Computed values

Hf2ZrS2Se4 (space group C2/m, no. 12), -3% (001) biaxial strain | rev-vdW-DF2 | energy relative to the unstrained structure: 11.46 meV/atom | mean in-plane stress (negative in compression): -2.700 GPa
CuPN2 (space group I-42d, no. 122), +0.8% uniaxial deformation along [001] | hybrid DFT (HSE06) | calculated min. direct gap: 3.796 eV
Z-phase NbCrN | DFT (r2SCAN) | formation energy from the elements: -0.81 eV/atom
RePd2PtO6 (space group Cmmm, no. 65) | DFT (r2SCAN) | volume per atom: 11.4 Å3/atom
WRuCu2 (space group I-4m2, no. 119) | DFT (r2SCAN) | calculated bandgap energy: 0.00 eV
Hg3Zn4Se7 (space group I-4m2) | TASK | CBM effective mass: 0.10 m_0
SrAgSb (space group P63/mmc) | SevenNet-0+D3(BJ) (machine-learned potential) | volume per atom: 27.3 Å3/atom; vs observed: volume 27.93 Å³/atom (diffraction)
TaVGe (space group P-62m, no. 189) | DFT (r2SCAN) | DOS within ~0.2 eV of E_F: 0.240 states/eV per atom | near-E_F spin polarization: -23.96 % | largest atomic spin magnetic moment: 1.357 μ_B | relative total energy (P4/nmm phase taken as zero): -0.97 meV/atom
CaRh2C2 (space group Fddd, no. 70) | DFT (r2SCAN) | formation energy from the elements: -0.03 eV/atom
In2Al3P2Sb3 (space group R3m) | DFT (r2SCAN) (remark: without LO-TO splitting) | maximum zone-center phonon frequency (no LO-TO splitting): 429 1/cm
SrMoO4 (space group C2/c) | hybrid DFT (HSE06) | calculated bandgap energy: 4.26 eV
LiPd2Cu9 (space group P-3m1, no. 164) | DFT (r2SCAN) | longitudinal wave speed c_L in a polycrystal: 4.848 km s⁻¹ | transverse acoustic velocity v_T in polycrystalline form: 2.354 km s⁻¹ | Debye temperature from elastic wave velocities: 342.4 K
Mg2CdZn3Se6 (space group P3m1, no. 156) | MACE-MPA-0 (machine-learned potential) | minimum optical phonon frequency ω_min at the Γ point (imaginary modes negative): -32.16 1/cm
TaNb5Si4 (space group P4/m, no. 83) | r2SCAN+D3(BJ) | formation energy from the elements: -0.74 eV/atom
Sr4S3Se (space group Pm-3m, no. 221) | DFT-LDA | second-order elastic constant C44: 25.31 GPa | Hill-averaged Poisson ratio: 0.240 | longitudinal wave speed c_L in a polycrystal: 5.018 km s⁻¹ | transverse acoustic velocity v_T in polycrystalline form: 2.933 km s⁻¹ | Debye temperature from elastic wave velocities: 324.4 K
inverse perovskite Ba3PbO | DFT (r2SCAN) | formation energy from the elements: -1.63 eV/atom
Li4BaSb2 (space group R-3m, no. 166) | DFT-LDA | calculated min. direct gap: 1.078 eV
AuCu3O2 (space group P2) | N12 | formation energy from the elements: -0.26 eV/atom
Ga6N2P3As (space group P3m1), +2% biaxial strain in the (0001) plane | hybrid DFT (HSE06) | calculated bandgap energy: 0.00 eV
LaMnSi (space group P4/nmm, no. 129) | hybrid DFT (HSE06) | magnetic moment per atom: 1.31 Bohr magnetons per atom; vs observed: saturation moment per atom 0.08 μB (PbFCl type)
Y2SSe2 (space group Immm), -3% biaxial strain in the (100) plane | hybrid DFT (HSE06) | calculated min. direct gap: 2.423 eV
Ba2CaAl2As4 (space group C2/m, no. 12) | DFT (r2SCAN) (remark: without LO-TO splitting) | maximum zone-center phonon frequency (no LO-TO splitting): 381 1/cm
BaGaAlSe4 (space group P4/nbm, no. 125), (001) in-plane biaxial strain of +1.5%, no out-of-plane cell relaxation | DFT (PBEsol) | minimum optical phonon frequency ω_min at the Γ point (imaginary modes negative): 34.01 1/cm
Cd3Al2O6 (space group I4/mmm, no. 139), at a pressure of 6 GPa | BLYP | volume per atom: 11.7 Å3/atom
Mo3Cu (space group P2/m, no. 10) | DFT (r2SCAN) | average Cu-site bond length (14 nearest neighbors): 2.852 angstrom
alpha-arsenic triselenide, -3% uniaxial deformation along [001] | rVV10 | minimum optical phonon frequency ω_min at the Γ point (imaginary modes negative): 12.51 1/cm
Pd2Au (space group C2/c, no. 15) | DFT (PBEsol) | DOS within ~0.2 eV of E_F: 1.702 states/eV per atom | isotropically averaged Drude plasma energy: 4.740 eV | orientation-averaged ρλ product: 7.213 10⁻¹⁶ Ω m² | relative total energy (I4/mmm phase taken as zero): 26.83 meV/atom
NbWMoS6 (space group Cm, no. 8) | r2SCAN+rVV10 | DOS within ~0.4 eV of E_F: 0.293 states/eV per atom
WSi2C3 (space group Imm2, no. 44), +1.5% strain along [001], no Poisson relaxation | DFT (PBEsol) | minimum optical phonon frequency ω_min at the Γ point (imaginary modes negative): 169.4 1/cm
Mo2GaC MAX phase (space group P63/mmc, no. 194), +2% (0001) biaxial strain | MACE-MPA-0 (machine-learned potential) | minimum optical phonon frequency ω_min at the Γ point (imaginary modes negative): 54.70 1/cm
V3B4 (space group Immm), +2% uniaxial strain along [100] | PET-OMat-S (machine-learned potential) | volume per atom: 8.7 Å3/atom; vs observed: unstrained V3B4 (Immm): volume 8.52 Å³/atom (diffraction)
RbIn2BiI6 (space group R3, no. 146) | TPSS (remark: doubtful: it includes the strain energy of another functional's geometry) | formation energy from the elements: -0.75 eV/atom